First-principles data

formula & space group & system & theory & result & lab value \\
\hline
w-InN & - & - & GGA-PBEsol & volume 15.5 Å^3/atom & volume 15.39 Å³/atom (diffraction) \\
Ge$_5$STe$_4$ & Cm & (010) face, 8.3-Å-thick slab & GGA-PBE & mean nearest-neighbour (NN) spacing 2.688 Å; slab thickness between the outermost nuclei 6.605 Å; separation of the closest pair of atoms 2.385 Å & - \\
Ag2CuAl & Cm & (010) surface, 4.4 Å film & r²SCAN & surface energy γ 1.35 J m⁻² & - \\
GaS & R3m & nanosheet, layer count 2 & PBE+D3 & ionisation energy 5.79 eV & GaS (P63/mmc): ionisation energy 6.5 eV \\